r²SCAN gives tetragonal In₂Zn₅Se₈ (I4̄m2) a volume of 24.9 Å³/atom.

HSE06 predicts that tetragonal SnLu₂Te (I4̄2d) has a volume of 40.2 Å³/atom.

GGA-PBEsol gives tetragonal ordered Ba₀.₅Sr₀.₅ (I4₁/amd) a volume of 54.5 Å³/atom.

r²SCAN gives Ti6In2N (Fm-3m) a volume of 16.1 Å³/atom.

MACE-MPA-0 (machine-learned potential) predicts that Sc4HfN4 (R-3m) has a volume of 13.1 Å³/atom.

GGA-PBEsol predicts that SrCa4Au2 (P21/m) has a volume of 31.3 Å³/atom.

GGA-PBEsol predicts that monoclinic ordered MgAl₀.₅Ga₁.₅Te₄ (C2) has a volume of 31.6 Å³/atom.

PET-OMat-S (machine-learned potential) gives tetragonal AlNiTi₂ (I4/mmm) a volume of 14.7 Å³/atom.

WC gives KNbO3 (P4mm) a volume of 12.8 Å³/atom. In experiments on KNbO3 (P4mm), the volume is 12.98 Å³/atom (diffraction).

r²SCAN predicts that orthorhombic Sn₃Cd₅S₈ (Pmm2) has a volume of 22.0 Å³/atom.

r²SCAN gives hexagonal Cu₂Au₃Zr₃ (P6̄2m) a volume of 18.0 Å³/atom.

r²SCAN gives monoclinic In₆P₅As (C2) a volume of 26.2 Å³/atom.